Calculated properties

formula	space group	method	remark	heat of formation [eV per atom]	lab value
Ti2InSi	P4/mmm	RPA@r²SCAN	-	-0.34	-
HfTiCSi	Pmn21, No. 31	HSE06	doubtful: it includes the strain energy of another functional's geometry	-0.51	-
Mg4Cu2In	R-3m	LDA	doubtful: it includes the strain energy of another functional's geometry	0.00	-
ZrInAl2	I-4m2, No. 119	r2SCAN	-	-0.41	-
TaGe	Fm-3m, No. 225	MS2	-	0.10	-
Au4PdIn	C2/m, No. 12	PET-OMat-S (machine-learned potential)	-	-0.17	-
BaSi	Cmcm	HSE06	-	-0.48	formation enthalpy = -100 kJ/mol (give or take 0.03, by Knudsen effusion)
aluminum selenide (Al2Se3)	R-3c, No. 167	r2SCAN	-	-0.92	Al2Se3 (phase not stated): formation enthalpy = -135.5 kcal/mol (298 K, combustion microbomb calorimetry)